{"formula": "SiO2 (100) surface", "sg": "I41/amd", "case": "film thickness 7.1 Å", "xc": "PBE0@PBE", "E_vac − E_CBM [eV]": 2.02, "lab value": "SiO2 (phase not stated): electron affinity = 0.9 eV"}
{"formula": "BaSeS3 (001) surface", "sg": "P21/m", "case": "film thickness 20.4 Å", "xc": "PBEsol", "calculated lowest direct bandgap [eV]": 0.884}
{"formula": "Al2InN3", "sg": "Cm", "case": "Si dopant on an In site (SiIn) (site 1 of 2), 25% Si-doped", "xc": "LDA", "cell parameter a [Å]": 11.73, "length of lattice vector b [Å]": 3.181, "unit-cell edge length c [Å]": 7.573, "average bond length at the dopant site (4 nearest neighbors) [Å]": 1.791, "lattice volume change on a per-atom basis [%]": -3.098}
{"formula": "TaBaO3", "sg": "Pm-3m", "xc": "PBE", "density of electronic states g(E) within roughly 0.4 eV on either side of the Fermi level [states/eV per atom]": 0.241, "G_Hill [GPa]": 92.84, "polycrystalline Young's modulus (Hill) [GPa]": 237.1, "elastic stiffness constant C11 [GPa]": 337.5, "elastic stiffness constant C12 [GPa]": 96.64, "elastic stiffness constant C44 [GPa]": 77.94}
{"formula": "ZrPbS2F2", "case": "two-dimensional structure", "xc": "PBE", "remark": "doubtful", "valence band maximum below the vacuum level [eV]": 6.71}
{"formula": "Y2C2IBr", "case": "two-dimensional structure", "xc": "r2SCAN", "remark": "doubtful", "electron work function [eV]": 4.29}
{"formula": "Hf3N4", "sg": "I-43d", "xc": "PBEsol", "cell parameter a [Å]": 7.519, "ρ [g/cm3]": 9.241, "average nearest-neighbour interatomic distance [Å]": 2.044, "mean bond length at the Hf site for 4-fold coordination [Å]": 2.044, "lab value": "Hf3N4 (cubic (c-Hf3N4), I-43d): density = 13.06 g/cm³"}
{"formula": "InS", "sg": "Pnnm", "xc": "MACE-MPA-0 (machine-learned potential)", "remark": "doubtful: it relaxed to a cell whose proportions differ from the given one's by over 8%", "mean atomic volume [A^3/atom]": 24.9, "lab value": "volume = 23.29 Å³/atom (diffraction)"}
{"formula": "BiSbSeTe2", "sg": "R3m", "case": "two-dimensional structure, 2L", "xc": "PET-MAD-S 1.6+D3(BJ) (machine-learned potential)", "cleavage energy [J m⁻²]": 0.38}
{"formula": "Ti2N2O", "sg": "Cmc21", "xc": "PBEsol", "Debye temperature derived from elastic moduli [K]": 415.5}
{"formula": "HgCdS2", "sg": "Pca21", "xc": "HSE06@PBE", "calculated lowest direct bandgap [eV]": 1.207}
{"formula": "Sn2SiGeO8", "sg": "P1", "xc": "LDA", "conduction-band effective mass [m₀]": 0.39}